Calculated properties

formula & symmetry & functional & volume [Å^3/atom] & measured \\
\hline
triclinic IrTe2 & P-1 & PBEsol & 23.8 & IrTe2 (C2): volume 23.77 Å³/atom (100 K, diffraction) \\